compound	space group	case	experiment	functional	remark	result
ZnCdO$_{2}$	P4/mmm	-	-	rev-vdW-DF2+U	-	density of states within about 0.2 eV of the Fermi energy 0.113 states/eV per atom
TiCoCu$_{2}$Al$_{8}$	P422	-	-	DFT (PBEsol)	-	mean atomic volume 15 Å^3/atom
Li$_{2}$NbPO$_{6}$	R3	-	-	MACE-MPA-0 (machine-learned potential)	without LO-TO splitting	maximum zone-center phonon frequency (no LO-TO splitting) 771 cm^-1
Pb$_{3}$SnTi$_{2}$O$_{9}$	Cm	-	-	PBE+rVV10L	-	calculated E$_{g}$ 2.3 eV
γ-gallium monoselenide	-	-	band gap 2.0 eV	PBE0@PBE	doubtful: the step to a band edge, which was taken from another method's bands, may not hold here	calculated minimum vertical band gap 1.947 eV
GdCuSn	P63mc	-	-	DFT (PBEsol)	doubtful	density of states within about 0.2 eV of the Fermi energy 0.203 states/eV per atom; spin polarization near the Fermi level 30.27 %
L12 Ni$_{3}$Fe	Pm$\bar{3}$m	biaxial ε$_{∥}$ = -1.5%, (001) plane	unstrained Ni3Fe (Pm-3m): saturation moment per atom 1.183 μB (magnetic induction)	DFT (PBE)	-	net spin moment 1.2 μ_B/atom
In$_{4}$N$_{3}$Cl$_{3}$	Cm	biaxial ε$_{∥}$ = -0.5%, (001) plane	-	r2SCAN meta-GGA	-	calculated minimum vertical band gap 0.617 eV
VO2	I41/amd	at 3 GPa	-	DFT (PBEsol)	-	density of states within about 0.2 eV of the Fermi energy 0.637 states/eV per atom; spin polarization near the Fermi level 95.89 %; largest single-site spin moment (m$_{max}$) 0.945 μ_B
AlB3N3P	Pmm2	-	-	GFN1-xTB (tight binding)	without LO-TO splitting	maximum zone-center phonon frequency (no LO-TO splitting) 1195 cm^-1
NiAgCo2	P4/mmm	-	-	MACE-MPA-0 (machine-learned potential)	-	E$_{form}$ 0.3 eV atom⁻¹
CuP$_{2}$SbSe$_{6}$	P$\bar{3}$1c	biaxial ε$_{∥}$ = +1.6%, (11$\bar{2}$0) plane	-	PBE0	-	calculated minimum vertical band gap 2.199 eV